Computed values

We ran rev-vdW-DF2 on PoBiBr [P3m1] (under uniaxial strain of +3% in the [11-20] direction, other dimensions fixed) and found that its calculated band gap is 0.6 eV.
We ran PBEsol+SOC on FeAg8 [I4/mmm] and found that its net magnetic moment is 0.3 μB per atom.
When HgGa6Al [P4/mmm] (10 GPa) is calculated with M06-SX (remark: doubtful), the density of states within about 0.2 eV of the Fermi level is 0.250 states/eV per atom.
We ran r²SCAN on In6N3PAs2 [P3m1] and found that its lattice constant a is 3.885 Å, its lattice constant c is 38.73 Å, its density is 5.981 g/cm³ and its mean distance to the nearest neighbour is 2.308 Å.
When Na2AuGaF6 [C2/m] (+0.5% biaxial strain in the (100) plane) is calculated with r²SCAN, the energy relative to the unstrained cell is -0.076 meV/atom and the mean in-plane stress, positive in tension is 0.272 GPa.
We ran rVV10 on ScZn3AlO6 [R3m] (remark: doubtful: it includes the strain energy of another functional's geometry) and found that its formation energy is -2.4 eV per atom.
We ran SevenNet-0 (machine-learned potential) on YNi2Zn [Pmma] and found that its formation energy is -0.4 eV per atom.
We ran GGA-PBEsol on TiSi2O6 [C2] (+1.8% shear strain between [001] and [010]) (remark: doubtful) and found that its mean electron effective mass is 5.78 electron masses.
When LaNi2Al5 [Immm] is calculated with GGA-PBEsol, the formation energy is -0.6 eV per atom.
When Ga4BP5 [R3m] (6 GPa) is calculated with GGA-PBEsol, the volume is 17 Å³ per atom.
We ran HSE on YbFe2Ge2 [I4/mmm] (ferromagnetic (001) sheets with alternating magnetization) and found that its volume is 18 Å³ per atom.
We ran HSE on IrAuS4 [P2/m] (+0.75% biaxial strain in the (001) plane) and found that its calculated band gap is 1.2 eV.
We ran PBE+U on Na2Ni5Ge4O14 [P-1] and found that its lattice constant a is 5.705 Å, its lattice constant b is 7.681 Å and its lattice constant c is 8.311 Å.
When BeCuGaSe3 [Cc] (+1% biaxial strain in the (001) plane, other dimensions held) is calculated with HSE, the mean distance to the nearest neighbour is 2.296 Å, the shortest distance from Be to its first shell of neighbours is 2.211 Å and the longest distance from Be to its first shell of neighbours is 2.305 Å.
When ZnAg2C2O6 [P-3] is calculated with MGGAC (remark: doubtful), the hole mass (harmonic mean over directions) is 2.141 m_e.
When ordered Sn0.5Ge0.5Se [R-3m] is calculated with r²SCAN, the volume is 25 Å³ per atom.
We ran r2SCAN+D3(BJ) on WMoS2Te2 [R3m] and found that its volume is 22 Å³ per atom.
We ran r2SCAN+rVV10 on Ge2MnSe4 [C2/m] (spins parallel) and found that its net magnetic moment is 0.5 μB per atom.
We ran GGA-PBEsol on Co6PtGe4 [P3m1] ((0001) in-plane biaxial strain of +1.5%) and found that its volume is 13 Å³ per atom.
We ran EAM (force field) on Co4CuAl5 [R-3m] (+3% biaxial strain in the (0001) plane) and found that its volume is 14 Å³ per atom.
When TiWAl6 [C2/m] (under uniaxial strain of +1% in the [100] direction, other dimensions fixed) is calculated with r²SCAN, the density of states within about 0.2 eV of the Fermi level is 0.194 states/eV per atom, the energy relative to the unstrained cell is 1.301 meV/atom and the uniaxial stress, positive in tension is 2.795 GPa.
We ran AM05 on MoCo7 [P-6m2] and found that its density of states within about 0.2 eV of the Fermi level is 0.917 states/eV per atom, its spin polarisation near the Fermi level is -33.49 % and its largest spin moment on one atom is 1.553 μB.
We ran HSE on an isolated sheet of NbSe2Cl2 (uniaxially strained in-plane by +1%, normal to a shortest lattice vector) and found that its calculated smallest direct gap is 2.131 eV, its energy relative to the unstrained cell is 0.492 meV/atom and its uniaxial stress, positive in tension is 0.532 N/m.
When In2GaSbN4 [Amm2] is calculated with r2SCAN-L, the volume is 15 Å³ per atom.
We ran r²SCAN on Al3Cu4 [I4/mmm] (under uniaxial strain of -0.5% in the [001] direction) and found that its volume is 13 Å³ per atom.
We ran r²SCAN on TiHf2TaSi4 [Pmmm] (under uniaxial strain of +0.75% in the [100] direction) and found that its volume is 16 Å³ per atom.
We ran r2SCAN+rVV10 on Sn2Zr2Se7Te [Pm] and found that its calculated band gap is 0.0 eV.
When Mn2Ni4PtPd [Pmmm] ((001) in-plane biaxial strain of +1.5%) is calculated with HSE, the density of states within about 0.2 eV of the Fermi level is 0.308 states/eV per atom, the spin polarisation near the Fermi level is -13.80 %, the largest spin moment on one atom is 4.240 μB, the energy relative to the unstrained cell is 0.174 meV/atom and the mean in-plane stress, positive in tension is 0.367 GPa.
When W2TiMoSe8 [Pmm2] is calculated with rev-vdW-DF2, the density of states within about 0.4 eV of the Fermi level is 0.359 states/eV per atom.
When Sr2PtHg [R3m] is calculated with HSE (remark: doubtful), the mean Fermi velocity is 5.686 10⁵ m/s.
When Ti3Ru2Mg3 [P-62m] is calculated with GGA-PBEsol, the density of states within about 0.2 eV of the Fermi level is 0.874 states/eV per atom.
We ran Hartree-Fock on stibnite Sb2S3 [Pnma] ((100) in-plane biaxial strain of -0.75%) and found that its calculated band gap is 6.8 eV. When unstrained Sb2S3 (orthorhombic stibnite, Pnma) is measured, the band gap is 1.7 eV (single crystal, optical absorption).